Simulation summary

At the PBE+D3 level, AgCuAs2S2 in Pmn21 (-1% uniaxial strain along [100]) shows a density of states within about 0.4 eV of the Fermi level of 0.087 states/eV per atom, an energy relative to the unstrained cell of 0.381 meV/atom and a uniaxial stress, positive in tension of -0.608 GPa. Measurements on MnBi (P63/mmc) find an ordered moment of 3.5 μB (single crystal, for Mn, 300 K, single-crystal neutron diffraction). According to PBEsol, MnBi in P63/mmc (spins ferromagnetic) has a density of states within about 0.4 eV of the Fermi level of 0.536 states/eV per atom, a spin polarisation near the Fermi level of -9.05 % and a largest spin moment on one atom of 3.409 μB. At the PBEsol level, InAgO in #67 (remark: doubtful: the average over energy may be far from the value at the Fermi level itself, and can even change the other way) shows a density of states within about 0.4 eV of the Fermi level of 0.136 states/eV per atom. According to r2SCAN, AuAlSb4O12 in P2/m (-1.6% biaxial strain in the (010) plane) (remark: doubtful) has a density of states within about 0.4 eV of the Fermi level of 0.090 states/eV per atom. According to r2SCAN, Ca3HgCu2O6 in #10 has a density of states within about 0.4 eV of the Fermi level of 0.132 states/eV per atom. According to rev-vdW-DF2, ZrMo3S8 in #25 ((010) in-plane biaxial strain of +2.4%) (remark: doubtful: the average over energy may be far from the value at the Fermi level itself, and can even change the other way) has a density of states within about 0.4 eV of the Fermi level of 0.314 states/eV per atom. According to LDA, YCu4Al8 in #139 ((100) in-plane biaxial strain of +2%) has a density of states within about 0.4 eV of the Fermi level of 0.292 states/eV per atom. At the PBE+SOC level, ZrCo6Ge6 in #191 ((11-20) in-plane biaxial strain of +0.8%) shows a density of states within about 0.4 eV of the Fermi level of 0.701 states/eV per atom. At the PBEsol level, Ta2NbN3 in #44 ((001) in-plane biaxial strain of +2.4%) shows a density of states within about 0.4 eV of the Fermi level of 0.134 states/eV per atom, an energy relative to the unstrained cell of 24.20 meV/atom and a mean in-plane stress, positive in tension of 14.00 GPa. At the PBEsol level, Ta4Co7Cu in C2/m (+0.5% biaxial strain in the (100) plane) shows a density of states within about 0.4 eV of the Fermi level of 1.349 states/eV per atom, an energy relative to the unstrained cell of 0.859 meV/atom and a mean in-plane stress, positive in tension of 2.484 GPa. At the r2SCAN level, C14 NbMn2 (non-spin-polarized) shows a density of states within about 0.4 eV of the Fermi level of 1.416 states/eV per atom. According to r2SCAN, TaVCN in #174 has a density of states within about 0.4 eV of the Fermi level of 0.376 states/eV per atom. At the PBEsol level, a two-dimensional crystal of NbS2 (cell parameters taken from MoS2) shows a density of states within about 0.4 eV of the Fermi level of 0.488 states/eV per atom. According to PBEsol, Mo3VSe4Te4 in #8 (+1% [100] uniaxial strain) has a density of states within about 0.4 eV of the Fermi level of 0.498 states/eV per atom. According to PBEsol, Ta3WMo4N4 in P4mm (+1.5% biaxial strain in the (001) plane, other dimensions held) has a density of states within about 0.4 eV of the Fermi level of 0.332 states/eV per atom and a mean in-plane stress, positive in tension of 11.29 GPa. According to LDA, TiV4Si3 in #140 ((001) in-plane biaxial strain of +3%) (remark: doubtful: the average over energy may be far from the value at the Fermi level itself, and can even change the other way) has a density of states within about 0.4 eV of the Fermi level of 0.853 states/eV per atom. At the vdW-DF-C09 level, Ir3VO8 in #65 shows a density of states within about 0.4 eV of the Fermi level of 0.460 states/eV per atom, a spin polarisation near the Fermi level of 18.96 % and a largest spin moment on one atom of 0.724 μB. According to PBEsol, Ag3In5Sn3Sb in #38 has a density of states within about 0.4 eV of the Fermi level of 0.433 states/eV per atom. Measurements on FeI2 (P-3m1) find an ordered moment of 3.7 μB (for Fe). At the LDA level, 1T-FeI2 shows a density of states within about 0.4 eV of the Fermi level of 1.293 states/eV per atom and a largest spin moment on one atom of 3.245 μB. At the PBEsol level, cubic CuIr2S4 ((001) in-plane biaxial strain of -1.5%) (remark: doubtful) shows a density of states within about 0.4 eV of the Fermi level of 0.486 states/eV per atom. According to LDA, Ga2NP in #38 has a density of states within about 0.4 eV of the Fermi level of 0.100 states/eV per atom. According to optB86b-vdW, NbW2MoTe8 in #25 (remark: doubtful) has a density of states within about 0.4 eV of the Fermi level of 0.312 states/eV per atom. At the PBEsol level, Sr3NbTi2O9 in #123 (remark: doubtful) shows a density of states within about 0.4 eV of the Fermi level of 0.180 states/eV per atom. Measurements on unstrained VMoO5 (P4/n) find an ordered moment of 0.41 μB (for V, 2 K, neutron powder diffraction). According to PBEsol, VMoO5 in #85 (shear strain of +2.4% between the [001] and [110] directions) (remark: doubtful: the cells may differ in a second way, such as a distortion that only some of them made, so their differences needn't come from the stated change) has a density of states within about 0.4 eV of the Fermi level of 0.251 states/eV per atom, a spin polarisation near the Fermi level of 22.96 % and a largest spin moment on one atom of 0.537 μB. According to LDA, Ga4Al2Sb2PN3 in #6 (+0.8% [001] uniaxial strain) has a density of states within about 0.4 eV of the Fermi level of 0.222 states/eV per atom. At the PBE level, MoReS2Te2 in #44 shows a density of states within about 0.4 eV of the Fermi level of 0.397 states/eV per atom. According to PBEsol, AuAgSn2 in #156 (cell parameters taken from AuCuSn2) has a density of states within about 0.4 eV of the Fermi level of 0.308 states/eV per atom. According to PBE+D3(BJ), Ta4SSe7 in #156 (remark: doubtful) has a density of states within about 0.4 eV of the Fermi level of 0.637 states/eV per atom. At the PBEsol level, WNbS3Te in #187 (remark: doubtful) shows a density of states within about 0.4 eV of the Fermi level of 0.392 states/eV per atom. According to PBEsol, BaSr2Ge3O9 in #123 has a density of states within about 0.4 eV of the Fermi level of 0.162 states/eV per atom. At the LDA level, TaSSe in #156 (remark: doubtful) shows a density of states within about 0.4 eV of the Fermi level of 0.638 states/eV per atom. At the revPBE level, HfTa in #65 shows a density of states within about 0.4 eV of the Fermi level of 1.569 states/eV per atom.